Computed values

| formula | symmetry | case | functional | remark | result | measured |
|---|---|---|---|---|---|---|
| Sn2BiTaO6 | R3 | Ga substituting for Sn (site 2 of 2), 1 in 8 | GW (G0W0@HSE06) | - | calculated widest gap near the Fermi level 2.062 eV; calculated gap between filled and empty levels 2.062 eV | - |
| Y₃Sc₄N₇ | Immm | neutral V_{N} defect (site 2 of 4), 28-atom host supercell | HSE06 | - | calculated widest gap near the Fermi level 1.022 eV; calculated gap between filled and empty levels 0.000 eV | - |
| CrAlF₆ | R-3 | neutral V_{Al} defect, 32-atom host supercell | HSE06 | doubtful | calculated widest gap near the Fermi level 2.940 eV | - |
| MgZn₆Se₇ | R3m | - | HSE06 | - | calculated widest gap near the Fermi level 2.501 eV; calculated gap between filled and empty levels 2.501 eV | - |
| 2H-YCuO2 | P63/mmc | - | HSEsol | - | calculated widest gap near the Fermi level 3.926 eV; calculated gap between filled and empty levels 3.926 eV | YCuO2 (phase not stated): optical gap 3.5 eV |
| ilmenite-type zinc metastannate | - | - | GW (G0W0@r2SCAN) | - | calculated widest gap near the Fermi level 3.534 eV; calculated gap between filled and empty levels 3.534 eV | optical gap 3.7 eV (at an unstated temperature, by optical absorption) |
| ZnCrPO₅ | P-1 | neutral Liᵢ defect, 32-atom host supercell | HSE06 | - | calculated widest gap near the Fermi level 1.510 eV; calculated gap between filled and empty levels 0.565 eV; net spin moment of the cell 1 μB; largest spin moment on one atom 3.207 μB | - |
| MgMoF₆ | C2/m | S_{F} defect (site 1 of 2), 1-in-24 replacement | PBE0 | doubtful | calculated widest gap near the Fermi level 3.113 eV | - |
| MgLa₂ZrO₆ | P2₁/c | Sc_{Zr} defect, 1-in-4 replacement | TASK | - | calculated widest gap near the Fermi level 5.414 eV; calculated gap between filled and empty levels 0.000 eV | - |
| NaAgO | Cmme | - | mBJ | - | calculated widest gap near the Fermi level 1.907 eV; calculated gap between filled and empty levels 1.907 eV | - |
| Cd₄HfSnO₈ | P2/m | - | LC-ωPBE | - | calculated widest gap near the Fermi level 7.884 eV; calculated gap between filled and empty levels 7.884 eV | - |
| In₅AlP₄As₂ | Pm | Hg_{Al} defect, 1-in-4 replacement | r2SCAN+rVV10 | - | calculated widest gap near the Fermi level 0.923 eV; calculated gap between filled and empty levels 0.000 eV | - |
| LiCdInSe₃ | Cm | - | HSE06 | - | calculated widest gap near the Fermi level 2.007 eV; calculated gap between filled and empty levels 2.007 eV | - |
| SnGe2Si4 | Imm2 | - | HISS | - | calculated widest gap near the Fermi level 0.809 eV; calculated gap between filled and empty levels 0.809 eV | - |
| Ge₅Si₇ | Pm | Sn_{Si} defect (site 3 of 7), 1-in-14 replacement | PBEsol | - | calculated widest gap near the Fermi level 0.327 eV; calculated gap between filled and empty levels 0.327 eV | - |
| YGe₂NbO₈ | I-4m2 | - | HSE06 | - | calculated widest gap near the Fermi level 4.543 eV; calculated gap between filled and empty levels 4.543 eV | - |
| Ba3InSe4Cl | I4/mcm | neutral Cl vacancy, 36-atom cell | DD-PBE0 | doubtful: the result may owe much to the strain of another method's geometry | calculated widest gap near the Fermi level 2.566 eV; net spin moment of the cell 1 μB; largest spin moment on one atom 0.021 μB | - |
| TiVO₃ | R32 | neutral v_{O} defect (site 2 of 2), 40-atom host supercell | HSE06 | - | calculated widest gap near the Fermi level 1.110 eV; calculated gap between filled and empty levels 1.110 eV; net spin moment of the cell 0.000 μB; largest spin moment on one atom 2.089 μB | - |
| SrTlSCl | R3m | neutral V_{S} defect, 28-atom host supercell | rVV10 | - | calculated widest gap near the Fermi level 1.534 eV; calculated gap between filled and empty levels 0.795 eV | - |
| ordered In₀.₄Al₀.₆As₀.₆Sb₀.₄ | Imm2 | - | HSE06 | - | calculated widest gap near the Fermi level 1.022 eV; calculated gap between filled and empty levels 1.022 eV | - |
| ilmenite lithium niobate | - | Co_{Li} defect, with 25% cobalt | HISS | doubtful | calculated widest gap near the Fermi level 2.565 eV | undoped LiNbO3 (R3c): optical gap 3.8 eV (single crystal, approximate, absorption edge at 330 nm) |
| Cd2SSe | P-4m2 | P substituting for Se, 1 in 8 | PBEsol | - | calculated widest gap near the Fermi level 0.540 eV; calculated gap between filled and empty levels 0.000 eV | - |
| TiSiC2 | P-4m2 | neutral Si vacancy, 32-atom cell | DD-r2SCANH | doubtful: the moment doesn't fit the electron count, so bands are partly filled on this k-mesh | calculated widest gap near the Fermi level 0.438 eV; calculated gap between filled and empty levels 0.000 eV; net spin moment of the cell 2.75 μB; largest spin moment on one atom 0.267 μB | - |
| alpha-strontium metasilicate | - | Na_{Sr} defect (site 2 of 2), 1-in-6 replacement | optB88-vdW | - | calculated widest gap near the Fermi level 4.660 eV; calculated gap between filled and empty levels 0.000 eV | - |
| InSbSeTe₂ | - | atomically thin sheet | HSE06 | - | calculated widest gap near the Fermi level 1.050 eV; calculated gap between filled and empty levels 1.050 eV | - |
| ordered Cd₀.₂₅Zn₀.₇₅O | Pm | neutral V_{Zn} defect (site 2 of 6), 32-atom host supercell | HSE06 | - | calculated widest gap near the Fermi level 1.209 eV; calculated gap between filled and empty levels 0.273 eV; net spin moment of the cell 2 μB; largest spin moment on one atom 0.504 μB | Cd0.25Zn0.75O (alloy, P63mc): band gap 2.46 eV (film, near-band-edge luminescence) |
| InNbO4 | P2/c | P substituting for O (next to 1 Nb), 1 in 16 | HSE06 | - | calculated widest gap near the Fermi level 2.048 eV; calculated gap between filled and empty levels 2.048 eV; net spin moment of the cell 1 μB; largest spin moment on one atom 0.496 μB | - |
| K₂CdCl₄ | C2/m | Se_{Cl} defect (next to 2 Cd), 1-in-16 replacement | rev-vdW-DF2 | - | calculated widest gap near the Fermi level 2.258 eV; calculated gap between filled and empty levels 0.517 eV | - |
| ordered In₀.₁₂₅Ga₀.₅Al₀.₃₇₅P | P-42m | Sb_{P} defect (next to 1 Al, 2 Ga and 1 In), 1-in-16 replacement | mBEEF | - | calculated widest gap near the Fermi level 1.650 eV; calculated gap between filled and empty levels 1.650 eV | - |
| MgVO3 | Cmcm | Sb substituting for Mg, 12.5% Sb | PBEsol | doubtful: the result may have an error that comes from the set-up or the analysis | calculated widest gap near the Fermi level 0.356 eV | - |
| HPbSeBr | C2/m | I_{Br} defect, 1-in-6 replacement | DD-RSH-CAM | - | calculated widest gap near the Fermi level 2.748 eV; calculated gap between filled and empty levels 2.748 eV | - |
| IrGaS | Pmn2₁ | - | WC | - | calculated widest gap near the Fermi level 0.673 eV; calculated gap between filled and empty levels 0.673 eV | - |